Computed values

Calculations on triclinic W$_2$CaSrO$_8$ [P$\bar{1}$, triclinic] with HSE06 hybrid DFT yield a calculated smallest valence-to-conduction band separation at the same k-point of 6.61 eV, a density of 4.92 g cm⁻³ and a signed distance to the hull of all other phases (positive above) of 40 meV/atom.
Calculations on monoclinic GeSi [P2$_1$, monoclinic] with HSE06 hybrid DFT yield a calculated smallest valence-to-conduction band separation at the same k-point of 1.11 eV and a bandgap calculated with spin–orbit coupling (SOC) of 0.94 eV. Experiment gives Si0.5Ge0.5 (alloy, amorphous) an optical gap of 1.43 eV (film, hydrogenated a-Si,Ge:H, about 50 at.% Ge, magnetron sputtered, Tauc plot).
With r2SCAN meta-GGA, we obtain for orthorhombic ZnGaO$_4$B [Pnma, orthorhombic] a calculated smallest valence-to-conduction band separation at the same k-point of 3.40 eV.
With HSE06 hybrid DFT, we obtain for luzonite (Cu$_3$AsS$_4$) a calculated smallest valence-to-conduction band separation at the same k-point of 1.25 eV, a density of 4.43 g cm⁻³ and a signed distance to the hull of all other phases (positive above) of -31 meV/atom. Experiment gives it a band gap of 1.2 eV and a density of 4.4 g/cm³ (luzonite).
Calculations on tetragonal ZrBa$_2$Se$_4$ [I4/mmm, tetragonal] with HSE06 hybrid DFT yield a calculated smallest valence-to-conduction band separation at the same k-point of 1.05 eV and a bandgap calculated with spin–orbit coupling (SOC) of 0.85 eV.
With HSE06+D3, we obtain for V2O5 [Pnma] a calculated smallest valence-to-conduction band separation at the same k-point of 3.32 eV, a density of 3.61 g cm⁻³ and a signed distance to the hull of all other phases (positive above) of 38 meV/atom. As measured, V2O5 (Pmmn) has a smallest direct gap of 2.3 eV (powder, diffuse reflectance). As measured, V2O5 (rhombic, Pmmn) has a density of 3.357 g/cm³ (291 K).
Calculations on hexagonal AlAgSiO$_4$ [P6$_3$, hexagonal] with HSE06 hybrid DFT yield a calculated smallest valence-to-conduction band separation at the same k-point of 3.98 eV, a bandgap calculated with spin–orbit coupling (SOC) of 3.93 eV, a density of 2.93 g cm⁻³ and a signed distance to the hull of all other phases (positive above) of 24 meV/atom.
Calculations on orthorhombic GaAsO$_4$ [Cmcm, orthorhombic] with HSE06 hybrid DFT yield a calculated smallest valence-to-conduction band separation at the same k-point of 4.18 eV.